## Zn5Se4S (space group R3m)
G0W0@r2SCAN results
one-shot GW band gap: 2.80 eV
experimental value: ZnS0.2Se0.8 (P63mc): band gap 2.84 eV (nanostructure, UV-vis absorption edge)

## Dy2MgSe4 spinel
HSE06 results
remark: 4f levels left out
computed minimum direct energy gap: 2.11 eV
bandgap calculated with spin–orbit coupling (SOC): 1.96 eV

## AlS (space group P63/mmc)
HSE06 results
computed bandgap: 2.32 eV

## KAg2SbS4 (space group I-42m), (001) facet
r2SCAN+rVV10 results
remark: may be polar
surface energy: 0.72 J m⁻²